Computed values

According to HSE06@PBE, the rutile germanium(IV) oxide(001) surface (4.3-Å-thick slab) has a calculated bandgap of 2.28 eV. Measurements on bulk GeO2 (rutile, P42/mnm) find a band gap of 4.68 eV. According to HSE06@PBE, alpha-lithium metagallate has a calculated bandgap of 6.18 eV. As measured, LiGaO2 (Pna21) has a band gap of 5.6 eV (powder, optical band gap). According to r2SCAN, the rock-salt scandium monocarbide(001) surface (4.6-Å-thick slab) has a calculated bandgap of 0.00 eV. As measured, bulk ScC (Fm-3m) has a band gap of 0 eV (a metal, no gap). At the rev-vdW-DF2 level, a sheet of SnGeS$_{2}$ (No. 26) (layer count 4) shows a calculated bandgap of 0.37 eV. According to PBEsol, the GaAl$_{2}$P$_{3}$(11$\bar{2}$0) surface (No. 156) (3.9-Å-thick slab) has a calculated bandgap of 2.03 eV. According to HSE06@PBE, zinc-blende tin monocarbide (No. 216) has a calculated bandgap of 1.54 eV. According to PBE0@PBE, a sheet of orthorhombic germanium(II) sulfide (layer count 2) has a calculated bandgap of 2.72 eV. As measured, GeS (Pnma) has a band gap of 1.6 eV (nanostructure, 60 layers, absorption edge). At the PBE0@PBE level, berndtite (stannic sulfide) (No. 164) shows a calculated bandgap of 2.75 eV. In the lab, it shows a band gap of 2.25 eV (2H polytype, hexagonal layered, single crystal, 300 K, FTIR optical absorption). According to LDA, a sheet of CrBr$_{3}$ (chromic bromide) (No. 148) (layer count 3) has a calculated bandgap of 1.20 eV. As measured, bulk CrBr3 (R-3) has an optical gap of 1.68 eV (4.2 K, optical absorption). According to PBE, a sheet of MoReS$_{3}$Se (No. 6) (layer count 2) has a calculated bandgap of 0.00 eV. At the HSE06 level, SnSiGe$_{2}$O$_{8}$ (No. 3) shows a calculated bandgap of 4.10 eV. According to HSE06@PBE, a (001) slab of stishovite (silicon(IV) oxide) (No. 136) (5.4-Å-thick slab) has a calculated bandgap of 6.15 eV. Experimentally, bulk SiO2 (P42/mnm) has an optical gap of 8.75 eV (single crystal, 290 K, optical absorption threshold). According to r2SCAN, the (11-20) surface of CdZnSSe (R3m) (8.0 Å film) has a calculated bandgap of 2.15 eV. Measurements on Cd0.5Zn0.5S0.5Se0.5 (wurtzite, P63mc) find a band gap of 2.45 eV (film, 300 K, optical transmission). According to PBE, the Ti$_{4}$CN(100) surface (No. 12) (4.5-Å-thick slab) has a calculated bandgap of 0.00 eV. According to HSE06, HfSSe (No. 156) has a calculated bandgap of 1.24 eV. According to HSE06, a (110) slab of TiS$_{2}$ (titanium disulphide) (No. 122) (7.6-Å-thick slab) (remark: doubtful: the cells may differ in a second way, such as a distortion that only some of them made, so their differences needn't come from the stated change) has a calculated bandgap of 1.85 eV. Experimentally, bulk TiS2 (1T, P-3m1) has a band gap of 0.17 eV.